Formula & Symmetry & Case & Theory & Result & lab value \\
\hline
GeBi$_2$Sb$_2$Te$_7$ & P$\bar{3}$m1, #164 & -3% [11$\bar{2}$0] uniaxial strain & rev-vdW-DF2 & lattice parameter a 4.335 Å; c lattice constant 24.15 Å; theoretical density 7.010 g cm⁻³; mean nearest-neighbour distance 3.041 Å; shortest Sb–neighbor distance in the first coordination shell 3.010 Å; longest Sb bond length in the first coordination shell 3.194 Å & - \\
SnPbGeSi$_3$N$_8$ & Pm, #6 & - & DFT (PBE) & lattice parameter a 7.985 Å; b-axis lattice constant 3.129 Å; c lattice constant 8.118 Å; theoretical density 5.467 g cm⁻³; mean nearest-neighbour distance 1.812 Å; conventional unit cell angle β 117.0 deg & - \\
ordered Zr$_{0.5}$Ti$_{0.5}$Si & P2$_1$/m, #11 & - & DFT (PBEsol) & lattice parameter a 5.138 Å; b-axis lattice constant 3.695 Å; c lattice constant 6.734 Å; theoretical density 5.074 g cm⁻³; mean nearest-neighbour distance 2.529 Å; conventional unit cell angle β 91.25 deg & - \\
ordered Hf$_{0.5}$Ti$_{0.5}$O$_2$ & P$\bar{4}$m2, #115 & under 5 GPa & DFT (PBEsol) & lattice parameter a 3.446 Å; c lattice constant 5.046 Å; theoretical density 8.045 g cm⁻³; mean nearest-neighbour distance 1.974 Å; ⟨d⟩ from the Ti site to its 4 NNs 1.950 Å & Hf0.5Ti0.5O2 (Pbcn) at ambient pressure: density 7.21 g/cm³ \\
titanium niobium nitride (Ti$_2$Nb$_3$N$_5$) & C2/m, #12 & - & DFT (r2SCAN) & lattice parameter a 10.31 Å; b-axis lattice constant 3.047 Å; c lattice constant 7.512 Å; theoretical density 7.202 g cm⁻³; mean nearest-neighbour distance 2.141 Å; conventional unit cell angle β 119.7 deg & - \\
silver lanthanum niobium oxide (AgLaNb$_2$O$_7$) & I$\bar{4}$m2, #119 & under 5 GPa & DFT (PBEsol) & lattice parameter a 3.850 Å; c lattice constant 20.50 Å; theoretical density 5.950 g cm⁻³; mean nearest-neighbour distance 2.009 Å; shortest O–neighbor distance in the first coordination shell 1.787 Å; longest O bond length in the first coordination shell 2.216 Å & - \\
rutile SnO2 & P42/mnm & -3% uniaxial strain along [001] & DFT (PBEsol) & lattice parameter a 4.827 Å; c lattice constant 3.120 Å; theoretical density 6.886 g cm⁻³; mean nearest-neighbour distance 2.050 Å; shortest O–neighbor distance in the first coordination shell 2.050 Å; longest O bond length in the first coordination shell 2.083 Å & unstrained SnO2 (cassiterite, P42/mnm): density 7.02 g/cm³ (mean value for mineral); unstrained SnO2 (tetragonal, P42/mnm): a = 4.737, c = 3.185 Å \\
Sr-122 (SrFe$_2$As$_2$) & I4/mmm, #139 & - & DFT (PBEsol) & lattice parameter a 3.929 Å; c lattice constant 11.27 Å; theoretical density 6.669 g cm⁻³; mean nearest-neighbour distance 2.476 Å & a = 3.92, c = 12.36 Å (tetragonal, 298 K), density 6.098 g/cm³ (ThCr2Si2 type, single crystal, 250 K, single-crystal x-ray diffraction) \\
lithium yttrium tantalum oxide (Li$_4$YTaO$_6$) & C2, #5 & +0.8% [100] uniaxial strain & DFT (PBEsol) & lattice parameter a 5.327 Å; b-axis lattice constant 9.137 Å; c lattice constant 5.383 Å; theoretical density 5.351 g cm⁻³; mean nearest-neighbour distance 2.043 Å; shortest O–neighbor distance in the first coordination shell 1.985 Å & - \\
Li2AuIn & F-43m & at 5 GPa & DFT (r2SCAN) & lattice parameter a 6.329 Å; theoretical density 8.534 g cm⁻³; mean nearest-neighbour distance 2.740 Å & Li2AuIn (F-43m) at ambient pressure: a = 6.466 Å (diffraction) \\
SnSiGe2 & P-4m2 & - & DFT (r2SCAN) & lattice parameter a 4.111 Å; c lattice constant 23.44 Å; theoretical density 4.896 g cm⁻³; mean nearest-neighbour distance 2.494 Å & - \\
strontium lead titanium oxide (SrPbTi$_2$O$_6$) & Fm$\bar{3}$m, #225 & - & DFT (PBE) & lattice parameter a 7.912 Å; theoretical density 6.525 g cm⁻³; mean nearest-neighbour distance 2.142 Å & - \\
ordered Hf$_{0.5}$Zr$_{0.5}$O$_2$ & P2$_1$/m, #11 & - & DFT (PBE) & lattice parameter a 6.370 Å; b-axis lattice constant 3.607 Å; c lattice constant 6.373 Å; theoretical density 8.112 g cm⁻³; mean nearest-neighbour distance 2.069 Å; conventional unit cell angle β 111.1 deg & - \\
zinc gallate spinel & - & - & DFT (PBEsol) & lattice parameter a 8.352 Å; theoretical density 6.130 g cm⁻³; mean nearest-neighbour distance 1.980 Å & a = 8.34 Å (H1_1 (spinel type), diffraction), density 6.17 g/cm³ (spinel, single crystal) \\
SnGe & R3m & +3% biaxial strain in the (0001) plane & DFT (PBEsol) & lattice parameter a 4.441 Å; c lattice constant 52.75 Å; theoretical density 5.290 g cm⁻³; mean nearest-neighbour distance 2.632 Å; shortest Sn–neighbor distance in the first coordination shell 2.651 Å; longest Sn bond length in the first coordination shell 2.830 Å & - \\
Zn4ZrP2As2 & P4/mmm & +2% biaxial strain in the (001) plane & DFT (PBEsol) & lattice parameter a 3.976 Å; c lattice constant 11.24 Å; theoretical density 5.277 g cm⁻³; mean nearest-neighbour distance 2.470 Å; shortest Zn–neighbor distance in the first coordination shell 2.358 Å; longest Zn bond length in the first coordination shell 2.811 Å & - \\